## U2KTe6 (#71), under uniaxial strain of +0.75% in the [001] direction
SevenNet-l3i5 (machine-learned potential) results
volume: 34.5 Å³/atom

## WBi2O6 (#12), (100) biaxial strain, ε = -1%
PET-OMAD-S (machine-learned potential) results
volume: 13.6 Å³/atom
expt.: unstrained WBi2O6 (C2/m): volume = 14.40 Å³/atom (diffraction)

## As2STe2 (#166)
r²SCAN+rVV10 results
remark: doubtful
hole mass (harmonic mean over directions): 0.302 m_e

## Nb2SiC (P63/mmc), +2% biaxial strain in the (0001) plane, other dimensions held
GGA-PBEsol results
density of states within about 0.2 eV of the Fermi level: 0.369 states/eV per atom
energy relative to the unstrained cell: 14.83 meV/atom
mean in-plane stress, positive in tension: 8.435 GPa

## BaSrS2O8 (P-3m1)
DD-r²SCANH results
calculated smallest direct gap: 9.234 eV

## Ba2PBr (R-3m)
PBEsol+D3(BJ) results
shear modulus (Hill average): 20.18 GPa
Young's modulus (Hill average): 51.56 GPa
elastic constant C11: 68.58 GPa
elastic constant C12: 21.95 GPa
elastic constant C13: 29.58 GPa

## ZnYIn (#189)
r²SCAN results
calculated band gap: 0.00 eV

## LaLiCu2Ni2 (P-3m1)
HSE06 results
calculated band gap: 0.00 eV

## Pt5Se9Te (#8), under uniaxial strain of -2.4% in the [001] direction
r²SCAN+D3(BJ) results
longest distance from Pt to its first shell of neighbours: 2.642 Å
mean transverse strain: 0.983 %

## Co6Hf2B (#225), (001) biaxial strain, ε = -1.5%
MACE-MPA-0 (machine-learned potential) results
energy relative to the unstrained cell: 4.750 meV/atom
mean in-plane stress, positive in tension: -4.317 GPa

## Cd5MgO6 (#157)
HSE06 results
calculated smallest direct gap: 1.585 eV

## Nb5LaK2O15 (#127)
BEEF-vdW results
volume: 14.0 Å³/atom

## CCl2F3I (#64)
rVV10 results
hole mass (harmonic mean over directions): 1.294 m_e

## Al2YLa (#38)
HSE06 results
remark: doubtful: it includes the strain energy of another functional's geometry
energy of formation: -0.45 eV/atom

## TiNbN2 (P4/mmm), +1.6% biaxial strain in the (001) plane
HSE06 results
remark: doubtful
energy relative to the unstrained cell: 11.80 meV/atom

## Al2PtFe4 (#166), at p = 2 GPa
CHGNet 0.3.0 (machine-learned potential) results
volume: 12.4 Å³/atom

## PtGeNiSi3 (Pm)
GGA-PBEsol results
density of states within about 0.4 eV of the Fermi level: 0.303 states/eV per atom

## HgCd2MgS4 (#156)
PBE0 results
calculated smallest direct gap: 2.467 eV

## Ni3Co4Fe (#25)
SevenNet-0 (machine-learned potential) results
energy of formation: 0.01 eV/atom

## Sn3SrBa2O9 (#65)
PBE0 results
calculated smallest direct gap: 3.607 eV

## CuScLu2O6 (#2)
r²SCAN results
remark: doubtful: two programs disagree under PBEsol
median energy of the optical transitions: 5.555 eV

## NbMoS4 (#59), constrained to the MoReS4 lattice
HSE06+D3(BJ) results
calculated band gap: 0.00 eV

## Sc2SbS (#166)
GGA-PBEsol results
remark: without LO-TO splitting
top optical phonon: 309 cm-1

## halite (NaCl)
LDA results
hole mass (harmonic mean over directions): 1.114 m_e

## VMo2NbSe8 (P2/m)
r²SCAN results
density of states within about 0.4 eV of the Fermi level: 0.709 states/eV per atom

## PbTi2RuO6 (Fm-3m), at 8 GPa
GGA-PBEsol results
net moment: 0.40 μB/atom

## PbNa2Br4 (#12)
GGA-PBEsol results
mean electron mass: 0.52 m_e

## Ca3PbSe4 (P4/mmm)
r²SCAN results
density: 4.908 g/cm³
mean distance to the nearest neighbour: 2.977 Å
lattice constant a: 4.253 Å
lattice constant c: 12.04 Å
mean distance from the Pb site to its 6 nearest neighbours: 3.027 Å

## ZrGeO4 (I41/a), +6.75% shear strain between [100] and [001]
HSE06+BSE results
binding energy of the lowest direct exciton: 0.471 eV
refractive index at 589 nm with excitons: 2.187

## BaCaAg2Te2F2 (P4mm)
r²SCAN results
hole mass (harmonic mean over directions): 0.509 m_e

## Ga2Ir3Sr (#191)
PET-OMAD-S (machine-learned potential) results
remark: without LO-TO splitting
top optical phonon: 278 cm-1

## Nb3Co2NiSi3 (P3m1), +2% uniaxial strain along [0001]
SCAN results
calculated band gap: 0.00 eV